compound	symmetry	system	theory	atomic volume [Å^3/atom]	expt.
Zr2HfC2	No. 12	-	r2SCAN meta-GGA	15.5	-
Cu2MgO4	I41/amd	no spin	r2SCAN+U	11.2	-
Zn3CdTe4	No. 215	-	HSE06 hybrid DFT	30.6	-
FeF2 (iron difluoride)	No. 136	-	HSEsol	11.8	volume 12.17 Å³/atom (diffraction)
B-site ordered inverse spinel diiron nickel tetraoxide	No. 91	-	r2SCAN+U	10.4	-
InAgSeS	No. 24	-	r2SCAN meta-GGA	26.2	-
verbeekite (palladium diselenide)	-	-	HSE06 hybrid DFT	21.2	PdSe2 (Pbca): volume 21.20 Å³/atom (diffraction)
Ag2Rb3F6	No. 15	-	r2SCAN meta-GGA	18.6	-
GaZn2Pt	No. 194	-	r2SCAN meta-GGA	15.6	-
BiLuBa2O6	No. 148	-	r2SCAN0	15.2	-
GaIr3Sc3Ge2	No. 189	-	r2SCAN meta-GGA	16.4	-
BaGa12O19 (barium hexagallate)	No. 186	-	r2SCAN meta-GGA	10.5	-
CuV12Ge3	No. 47	-	r2SCAN meta-GGA	13.3	-
GaMoGe	No. 43	-	r2SCAN meta-GGA	15.1	-
Zn8Te7S	F-43m	-	HSE06 hybrid DFT	27.8	-
Li2VSiO5 (lithium vanadyl silicate)	No. 129	-	r2SCAN+U	9.9	volume 9.98 Å³/atom (293 K, diffraction)